Simulation summary

r2SCAN gives CdAuCsTe2 [Cmme] a hole eff. mass (directional harmonic avg.) of 0.620 m_e.
PET-OMat-S (machine-learned potential) gives PdRh3Ca2 [R-3m] (on the lattice of Ca2Rh3Ni) (remark: without LO-TO splitting) an ω_max(Γ) of 294 cm-1.
PBEsol gives TaCuGeSi [P4/nmm] a bulk resistivity at room temperature of 47 μΩ·cm.
HSE06 predicts that Ca5Se4Te [I4/m] (remark: doubtful) has a CBM effective mass of 0.37 m_e.
r2SCAN gives ZnCuNi2 [C2/m] an electronic density of states near the Fermi level (within about 0.2 eV) of 0.622 states/eV per atom, a Fermi-surface average of vF of 4.562 10⁵ m/s, a DOS spin polarization near EF of -21.82 % and a maximum site-projected spin moment of 0.293 μ_B.
PBEsol predicts that YV2Ga2 [I4/mmm] (at 15 GPa) has a calculated bandgap of 0.0 eV.
GW (G₀W₀@r²SCAN) predicts that Sn3ZrS6Se2 [R-3m] (on the lattice of TiSn3S6Se2) has a calculated Eg^dir of 1.326 eV.
LDA predicts that Al2ZnSe4 [P-42m] (+1.5% uniaxial strain along [110]) has a volume per atom of 23 A^3/atom. In the lab, unstrained Al2ZnSe4 (I-4) shows a volume of 23.58 Å³/atom (diffraction).
HLE16 gives Pb2F2ClBr [P4mm] a hole eff. mass (directional harmonic avg.) of 1.851 m_e.
HSE06 predicts that SrPdSn2Si [I4mm] (remark: without LO-TO splitting) has an ω_max(Γ) of 322 cm-1.
PET-MAD-S 1.6 (machine-learned potential) gives Li2Cs2SeTe [P4mm] a modulus of rigidity (Hill average) of 11.42 GPa, an E_VRH of 28.53 GPa, an elastic tensor component C11 of 35.38 GPa, an elastic tensor component C12 of 8.29 GPa, an elastic tensor component C13 of 13.35 GPa and an elastic tensor component C33 of 29.94 GPa.
HSE06+D3(BJ) predicts that ZrTe2 [P6_3mc] (on the lattice of TiTe2) (remark: without LO-TO splitting) has an ω_max(Γ) of 270 cm-1.
PBEsol gives WHfO4 [Cmmm] a compression modulus of 248 GPa.
CHGNet 0.3.0+D3(BJ) (machine-learned potential) gives MoKCs2BrF5 [I4mm] (-1.5% biaxial strain in the (001) plane) a strain energy per atom of 1.772 meV/atom and a ⟨σ∥⟩ (tension positive) of -0.791 GPa.
LDA gives Al2In2P3Sb [R3m] (+2% biaxial strain in the (11-20) plane) a minimum optical phonon frequency ω_min at the Γ point (imaginary modes negative) of 44.40 cm-1.
LAK gives CoGa2 [P4/mmm] an electronic density of states near the Fermi level (within about 0.4 eV) of 0.465 states/eV per atom.